Simulation summary

We ran r2SCAN+rVV10 on the (110) face of cubic NiTe2 [Fd-3m] (NSP calculation) and found that its work function φ is 4.7 eV. Measurements on NiTe2 (P-3m1) find a work function of 4.5 eV (single crystal, (0001) face, 300 K, low-energy cutoff in two-photon photoemission).
We ran DFT (r2SCAN) on the (001) face of orthorhombic Co9Si [Imma] and found that its work function φ is 4.8 eV.
We ran DFT (r2SCAN) on the (10-13) face of trigonal Ga2Ir3Mn [P-3m1] and found that its work function φ is 4.8 eV.
We ran DFT (r2SCAN) on the (0001) face of rhombohedral Cs4LiMgFe2C12N12 [R-3m] and found that its work function φ is 5.4 eV.
When the (130) face of orthorhombic Ni2Y [Cmcm] (NSP calculation) is calculated with DFT (r2SCAN), the work function φ is 3.6 eV.
We ran DFT (r2SCAN) on the (110) face of orthorhombic VO [Cmcm] and found that its work function φ is 3.2 eV.
We ran DFT (r2SCAN) on the (331) surface of Rh2FeIn [Fm-3m] and found that its work function φ is 4.3 eV.
We ran DFT (r2SCAN) on the (010) surface of Th2Fe2In [Cmmm] and found that its work function φ is 3.8 eV.
When the (311) surface of Fe2Pd6B [Fm-3m] is calculated with DFT (r2SCAN), the work function φ is 4.6 eV.
We ran DFT (r2SCAN) on the (103) surface of V3Rh2 [I4/mmm] and found that its work function φ is 4.1 eV.
We ran DFT (r2SCAN) on the (110) face of tetragonal FeMn2N2 [I4/mmm] and found that its work function φ is 3.6 eV.
We ran DFT (r2SCAN) on the (10-14) face of rhombohedral CoLaSi2 [R-3m] (NSP calculation) and found that its work function φ is 3.9 eV.
When the (013) face of orthorhombic Co2MnB [Immm] is calculated with DFT (r2SCAN), the work function φ is 4.7 eV.
When the (10-14) face of rhombohedral Sc2GeTe [R-3m] is calculated with DFT (r2SCAN), the work function φ is 4.2 eV.
We ran r2SCAN+rVV10 on the (011) face of orthorhombic BiSn2In [Pmmn] and found that its work function φ is 4.3 eV.
When the (102) face of tetragonal In2Ge2Te [I41/amd] is calculated with r2SCAN+rVV10, the work function φ is 4.6 eV.
When the (10-1) face of monoclinic AlPt2Mn2Si [P21/m] is calculated with DFT (r2SCAN), the work function φ is 4.5 eV.
We ran DFT (r2SCAN) on the (061) face of orthorhombic Ir7Fe5 [Cmmm] and found that its work function φ is 5.1 eV.
When the (201) face of monoclinic BiBaAs2 [C2/m] is calculated with DFT (r2SCAN), the work function φ is 3.8 eV.
When the (100) face of orthorhombic RuSc3C4 [Immm] is calculated with DFT (r2SCAN), the work function φ is 3.5 eV.
When the (110) face of orthorhombic Fe3Ta [Cmcm] is calculated with DFT (r2SCAN), the work function φ is 4.1 eV.
When the (210) surface of NiPd2 [Pnma] is calculated with DFT (r2SCAN), the work function φ is 4.8 eV.
When the (110) face of cubic MoV [Pm-3m] is calculated with DFT (r2SCAN), the work function φ is 4.7 eV.
When the (100) face of orthorhombic Be4BP [Pnma] is calculated with DFT (r2SCAN), the work function φ is 6.0 eV.